Simulation summary

crystal, space group, case, method, remark, result, measured
alpha-Bi2SeO5, Aem2, -4.5% biaxial (100) strain at constant perpendicular cell length, LDA, doubtful, hole conductivity effective mass (directional harmonic mean) 2.326 m₀, -
wurtzite MgO, P63mc, +1.8% shear strain between [1-100] and [0001], r²SCAN+D4, -, electron band mass 0.37 m₀, -
CaSrTi2O6, P4mm, "(001) biaxial strain, ε = -3%", PBE, -, a 3.776 Å; cell length c 9.015 Å; crystallographic density D_x 4.127 g/cm^3; average nearest-neighbor distance ⟨d_NN⟩ 1.984 Å; d_min(Sr–first shell) 2.535 Å; largest Sr–ligand distance in the first coordination shell 3.436 Å, -
PtCoGeSi, Pm, at 7.5 GPa, rVV10, -, mean density of states in a window of roughly ±0.2 eV centred on E_F 0.238 states/eV per atom, -
In3GaP4, R3m, -, PBEsol, -, hole conductivity effective mass (directional harmonic mean) 0.135 m₀, -
hexagonal WSi2, -, -, r2SCAN, -, lowest Γ-point phonon frequency excluding acoustic modes (imaginary reported as negative) 161.8 cm⁻¹, -
CuHP2O6, R32, -, PBEsol, -, enthalpy of formation -1.12 eV/atom, -
NiWO4, P2/c, spins alternating (100) planes, HSE06, -, maximum site-projected spin moment 1.719 μB, "NiWO4 (P2/c): ordered moment = 2.25 μB (single crystal, for Ni, single-crystal neutron diffraction)"
Sc3TaO7, C2221, -, PBEsol, doubtful: it includes the strain energy of another functional's geometry, enthalpy of formation -3.41 eV/atom, -
Y2ScInN4, C2/m, uniaxial [001] strain of -1.2%, PBEsol, -, largest In–ligand distance in the first coordination shell 2.367 Å; strain averaged over the two transverse directions 0.304 %, -
Cu2SSe, P-6m2, -, MACE-MPA-0 (machine-learned potential), without LO-TO splitting, highest optical phonon frequency at Γ 323 cm⁻¹, -
cubic CsGeI3, -, -, LDA, "doubtful: differences from other cells or methods may come from unequal k-meshes, smearings or other settings", atomic volume 39.3 A^3/atom, "CsGeI3 (R3m): volume = 42.79 Å³/atom (293 K, diffraction)"
chalcopyrite AgInS2, -, -, HSE06, -, theoretical min. direct gap 1.367 eV, "band gap = 1.88 eV (chalcopyrite, 300 K, direct)"
luzonite-type InGa3As4, -, -, PBE, -, atomic volume 25.2 A^3/atom, -
TiSn3O8, Immm, uniaxial [100] strain of -3%, PET-MAD-S 1.6 (machine-learned potential), without LO-TO splitting, highest optical phonon frequency at Γ 777 cm⁻¹, -
GaBP2, P3m1, -1% uniaxial strain along [0001], SCAN, -, strain energy 1.668 meV atom⁻¹; applied uniaxial stress (σ > 0 for tension) -3.182 GPa, -